DFT results

Measurements on LiI (Fm-3m) find a highest zone-centre phonon of 144 cm⁻¹ (film, far-infrared transmission). At the MACE-MPA-0 (machine-learned potential) level, cubic lithium iodide (remark: without LO-TO splitting) shows a top zone-centre optical mode of 88 cm^-1.

At the PET-OMAD-S (machine-learned potential) level, delafossite CuRhO2 (R-3m) (remark: without LO-TO splitting) shows a top zone-centre optical mode of 694 cm^-1.

According to PET-OMat-S (machine-learned potential), intermetallic NiCuAl (P3m1, #156) (remark: without LO-TO splitting) has a top zone-centre optical mode of 337 cm^-1.

At the PET-OMAD-S (machine-learned potential) level, Mg3NF3 (Pm-3m) (-1.2% biaxial strain in the (111) plane) (remark: without LO-TO splitting) shows a top zone-centre optical mode of 620 cm^-1.